Calculated properties

We ran DFT-PBEsol on Al2O3 (space group Cmc2_1) (remark: without LO-TO splitting) and found that its highest zone-center phonon is 1036 cm⁻¹. In experiments on Al2O3 (corundum, R-3c), the highest zone-centre phonon is 751 cm⁻¹ (ceramic, Raman backscattering).

When InFrO2 (space group I-42d) (-1% [100] uniaxial strain) is calculated with SCAN+rVV10, the energy relative to the unstrained cell is 0.534 meV/atom and the uniaxial stress, positive in tension is -0.718 GPa.

When Hg3Mg4S6Se (space group R3m) (at a pressure of 1 GPa) is calculated with DFT-HSE06, the calculated band gap is 1.10 eV.

We ran DFT (LDA) on AlAu (space group Pnma) and found that its density of states within about 0.2 eV of the Fermi level is 0.235 states/eV per atom.

We ran DFT (LDA) on Al4BAs5 (space group R3m) and found that its calculated smallest direct gap is 0.491 eV.

When Sn2AgIn2 (space group P-3m1) is calculated with DFT-PBEsol, the formation energy is 0.06 eV per atom.

We ran DFT-HSE06 on Al3CuNiIr (space group P4mm) and found that its density of states within about 0.2 eV of the Fermi level is 0.137 states/eV per atom.

When SnIn2Te3S2 (space group P1) is calculated with DFT-r2SCAN (remark: doubtful), the mean electronic relative permittivity is 6.922 and the long-wavelength refractive index (mean over directions) is 2.631.

We ran DFT-HSE06 on Nb2AlSb3 (space group P-4m2) and found that its density of states within about 0.2 eV of the Fermi level is 0.186 states/eV per atom.

We ran DFT-PBEsol on AlGaSc3N5 (space group R3m) (+3% axial strain along [0001] at fixed cross-section) and found that its lowest optical phonon at the zone centre (negative if imaginary) is 60.02 cm⁻¹, its mean electronic relative permittivity is 6.484, its long-wavelength refractive index (mean over directions) is 2.546 and its birefringence (extraordinary less ordinary index) is -0.068.

We ran SCAN+rVV10 on InLiSSe (space group I2_12_12_1) (remark: doubtful: it includes the strain energy of another functional's geometry) and found that its formation energy is -1.08 eV per atom.

We ran DFT-PBEsol on W2GaAlLu2O12 (space group P-3) and found that its volume is 11.2 Å³ per atom.

We ran DFT (LDA) on Sn2Ni (space group Fm-3m) and found that its elastic constant C44 is 31.87 GPa, its Poisson's ratio (Hill average) is 0.340, its longitudinal speed of sound in a polycrystal is 4.368 km/s, its transverse speed of sound in a polycrystal is 2.149 km/s and its elastic Debye temperature is 267.0 K.

When MoNb3CN2 (space group Imm2) is calculated with DFT-r2SCAN, the phonon-limited resistivity at 300 K is 39.5 μΩ cm.

We ran r2SCAN+D3(BJ) on SnTaZrS6 (space group P3m1) (at a pressure of 2 GPa) and found that its lowest optical phonon at the zone centre (negative if imaginary) is 30.23 cm⁻¹.

When PdAl2 (space group Fm-3m) is calculated with DFT-PBEsol, the volume is 17.0 Å³ per atom.

We ran PET-OMat-S (machine-learned potential) on Pd2AuMg (space group P4/mmm) and found that its shear modulus (Hill average) is 38.35 GPa, its Young's modulus (Hill average) is 104.0 GPa, its elastic constant C11 is 146.2 GPa, its elastic constant C12 is 93.82 GPa, its elastic constant C13 is 116.0 GPa and its elastic constant C33 is 152.1 GPa.

When SnNbBa2O6 (space group Fm-3m) is calculated with DFT-HSE06, the volume is 14.8 Å³ per atom.

We ran DFT-HSE06 on SnNiF6 (space group R-3) (-3% [0001] uniaxial strain) and found that its lowest optical phonon at the zone centre (negative if imaginary) is 92.54 cm⁻¹.

We ran DFT-PBEsol on CdPb3S2Se2 (space group R-3m) and found that its calculated band gap is 0.39 eV.

We ran PBEsol+DMFT on SnMn3Nb2 (space group R-3m) and found that its largest lasting moment of a d shell in the paramagnet is 1.938 μB and its largest instantaneous moment of a d shell is 2.716 μB.

When HgSn2ZnS4 (space group C2/m) is calculated with DFT-PBEsol (remark: doubtful: the gap is so narrow that the bands may be inverted), the electron effective mass is 0.35 electron masses.

We ran SevenNet-0 (machine-learned potential) on AgRbC2 (space group P4/mmm) and found that its formation energy is 0.28 eV per atom.

We ran rVV10 on GaSbSe4 (space group P-42c) and found that its electron effective mass is 0.88 electron masses.